At the CHGNet 0.3.0+D3(BJ) (machine-learned potential) level, Cs$_{2}$LiLuCl$_{6}$ [No. 166] (uniaxial strain ∥ [11$\bar{2}$0]: +1.2%) shows a strain energy E$_{s}$ of 0.300 meV atom⁻¹ and a uniaxial normal stress (compression negative) of 0.273 GPa.
At the PET-OMat-S (machine-learned potential) level, AgCrSnS$_{4}$ [No. 10] shows a frequency of the lowest Γ-point optical mode (negative values denote imaginary frequencies) of 28.79 cm⁻¹.
At the AM05 level, LaLi2In [Fm-3m] shows a density of states within about 0.2 eV of the Fermi energy of 0.278 states/eV per atom and an average Fermi velocity of 3.700 10⁵ m/s.
At the SCAN level, ScGaAlInO$_{6}$ [No. 146] (uniaxial strain ∥ [0001]: +0.75%) shows a calculated minimum direct band gap of 3.957 eV.
At the GFN1-xTB (tight binding) level, zinc-blende GaP [F-43m] shows a V/N of 22.5 A^3/atom. In the lab, it shows a volume of 20.24 Å³/atom (diffraction).
At the DFT-PBE level, Ba2ZrSnO6 [P4/mmm] shows an electron band mass of 0.30 m_0.
At the DFT-PBE level, TiSiO$_{4}$ [No. 82] shows a V/N of 21.0 A^3/atom.
According to MACE-MPA-0 (machine-learned potential), Mn3Ni2Si [Fd-3m] (+1.5% biaxial strain in the (001) plane) has a V/N of 12.7 A^3/atom.
At the DFT-PBEsol level, Mg3Sb2 [P-3m1] (+0.5% biaxial strain in the (11-20) plane) shows a V/N of 26.0 A^3/atom. When unstrained Mg3Sb2 (P-3m1) is measured, the volume is 26.18 Å³/atom (diffraction).
At the MACE-MPA-0 (machine-learned potential) level, Ta$_{2}$AuPd [No. 47] shows a bulk modulus B$_{0}$ of 215 GPa.
According to SevenNet-l3i5+D3(BJ) (machine-learned potential), SnZnO2 [P4mm] has a V/N of 16.4 A^3/atom.
At the WC level, NaLiNb$_{2}$O$_{6}$ [No. 146] shows an electron band mass of 1.27 m_0.